First-principles data

crystal & symmetry & system & method & remark & result & lab value \\
\hline
TiO2-II & Pbcn & - & optB88-vdW & - & calculated band gap 2.58 eV & TiO2 (Pbcn): optical gap = 3.18 eV (nanostructure, roughly, taken as an indirect gap, at an unstated temperature, by EELS and diffuse reflectance, on a nanocrystalline powder) \\
L21 LuCu₂In & - & under 15 GPa pressure & DFT-PBE & - & lattice parameter along the a axis 6.305 Å; D_calc 11.05 g/cm³; mean nearest-neighbour distance 2.730 Å; minimum first-shell distance around In 2.730 Å; longest In–X distance (X = first-shell neighbor) 2.730 Å; ΔV/V0 -11.71 % & LuCu2In (Fm-3m) at ambient pressure: a = 6.509 Å (diffraction) \\
Sr3Ru2O5Br2 & I4/mmm & - & MACE-MPA-0 (machine-learned potential) & without LO-TO splitting & top zone-centre optical mode 496 cm^-1 & - \\
SnCdSSe & - & 2D sheet & DFT-PBEsol & - & IP 4.34 eV & - \\